[VASP (PBEsol)] CuGaSe₂ doped to 10^18.6 cm⁻³ with sodium and prepared at a growth temperature of 915 °C, a copper share of 1 and an anion share of 1: log10 of the hole concentration in cm⁻³ = 21.05, log₁₀ of the charge carried by compensating defects in e per cm³ = 19.86, thermodynamic supersaturation = -0.357 eV
[r2SCAN+rVV10] Cs1 Cu2 Nb1 Te4 (Ama2, no. 40): heat of formation = -0.59 eV per atom
[DFT (r2SCAN)] Er1 Ni2 Tb2 (C2/m, no. 12) (remark: 4f moments left out): maximum local moment m_max = 0.04 Bohr magnetons, saturation magnetic polarisation J_s = 0.03 T, absolute DOS spin polarization at E_F = 9 %
[HSE (33% exact exchange) with charged-cell correction] aluminum-doped GeO₂ with a dopant concentration of 10^15.6 cm⁻³, grown at 900 °C with anion share 1 and a hydrogen partial pressure of 10^0 bar (remark: hydrogen from H2 or its compound with the anion, whichever gives it the lower chemical potential): acceptor ionization energy = 0.692 eV
[DFT (r2SCAN)] B2 Pt6 Th1 (R-3m, no. 166): atomic volume = 15.6 Å^3/atom
[DFT-PBE] LiPt2 (Fd-3m), (311) surface: surface energy γ = 1.28 J/m^2
[DFT (r2SCAN)] N6 Sc5 Ta1 (C2/m, no. 12): mass density = 6.10 g/cc, E_coh = 6.81 eV per atom, density of states at the Fermi energy = 0.19 per eV per atom
[r2SCAN+U] Ca1 Ni1 O3 (P6₃22, no. 182): atomic volume = 12.2 Å^3/atom
[rev-vdW-DF2] Nb1 Te3 (P2₁/m, no. 11): atomic volume = 27.2 Å^3/atom
[DFT (r2SCAN)] RbTlTa2O6 (Imma): calculated band gap E_g = 1.58 eV
[DFT (r2SCAN)] Cs1 F6 Pa1 (Cmme, no. 67): calculated band gap E_g = 4.56 eV
[DFT (r2SCAN)] Au1 Nb1 Pt1 (P4/nmm, no. 129): mass density = 16.11 g/cc, ΔE vs. competing phases = 53 meV per atom, E_coh = 5.60 eV per atom, density of states at the Fermi energy = 0.58 per eV per atom
[r2SCAN with spin-orbit coupling] CuInTe₂ (copper indium ditelluride) (I-42d, no. 122): r2SCAN+SOC band gap = 0.30 eV; vs measured: band gap 0.95 eV (chalcopyrite, 298 K)
[DFT (r2SCAN)] tausonite (strontium titanium trioxide): hole self-trapping energy = 0.16 eV, separation between the STH level and the top of the valence band = 0.99 eV
[r2SCAN+rVV10] (001)-oriented Cs1 Rh2 Sb2 surface (I4/mmm, no. 139), alt. termination: surface energy γ = 0.59 J/m^2
[r2SCAN+U] Co1 Nb1 O6 Pb2 (I4mm, no. 107): magnetic moment = 0.00 μ_B/atom
[the study of a defect (r2SCAN+rVV10, against HSE06's band edges, with one trapped carrier's self-interaction removed)] I6 Sr1 Th1 (P-31c, no. 163), Hᵢ center: mid-gap defect formation energy in the most favourable chemical-potential limit = 2.00 eV
[DFT (r2SCAN)] Mg2 Rh1 (I4/mmm, no. 139): mass density = 4.97 g/cc, ΔE vs. competing phases = -28 meV per atom, E_coh = 3.38 eV per atom, density of states at the Fermi energy = 0.30 per eV per atom
[DFT (r2SCAN)] (112)-oriented Er1 Pt2 Si2 surface (I4/mmm, no. 139): electron work function = 4.40 eV
[r2SCAN+rVV10] (001)-oriented As2 Ba2 Hg1 Ru2 surface (Amm2, no. 38): surface energy γ = 0.51 J/m^2
[DFT (r2SCAN)] Mg3TeO6 (R-3): mass density = 4.47 g/cc, ΔE vs. competing phases = -49 meV per atom, E_coh = 4.78 eV per atom; vs measured: density 4.47 g/cm³ (rhombohedral Mg3TeO6 type, X-ray density)
[hybrid DFT (HSE06)] RbCdBr₃ (rubidium cadmium tribromide) (Pnma, no. 62): calculated band gap E_g = 4.09 eV
[DFT (r2SCAN)] Cu1 Na1 Se1 (P6₃/mmc, no. 194): atomic volume = 19.9 Å^3/atom; vs measured: Cu1 Na1 Se1 (P4/nmm): volume 19.11 Å³/atom (diffraction)
[DFT (r2SCAN)] Ga2 Zr1 (P4/nmm, no. 129): atomic volume = 17.8 Å^3/atom; vs measured: Ga2 Zr1 (Cmmm): volume 17.69 Å³/atom (diffraction)
[G0W0 from r2SCAN] monazite-type LaAsO4 (P21/c): calculated E_g^G₀W₀ = 7.37 eV
[r2SCAN+rVV10] CaC2-type ytterbium dicarbide: heat of formation = -0.31 eV per atom; vs measured: formation enthalpy -75.3 kJ/mol (298 K)
[DFT (r2SCAN)] As1 Ca1 Cu1 (P6₃/mmc, no. 194): calculated minimum direct band gap = 0.91 eV
[DFT (r2SCAN)] ScHf2As3Se6 (P-31m): mass density = 5.99 g/cc, E_coh = 4.53 eV per atom, density of states at the Fermi energy = 0.193 per eV per atom
[r2SCAN+D4] Ge2 Se1 Te1 (Pm, no. 6): heat of formation = -0.10 eV per atom
[r2SCAN+U] Ba1 Ni1 O6 Te1 (P312, no. 149), neutral V_O center: net magnetic moment of the vacancy supercell relative to the pristine supercell = 2 Bohr magnetons
[PBE-D3(BJ)] SiO₂ of zeolite framework type ATO at a temperature of 341 K and a pressure of 6 bar: framework energy above the quartz analogue = 8.5 kJ/mol per T
[hybrid DFT (HSE06)] As2 Ca1 O6 (P-31m, no. 162): calculated minimum direct band gap = 6.01 eV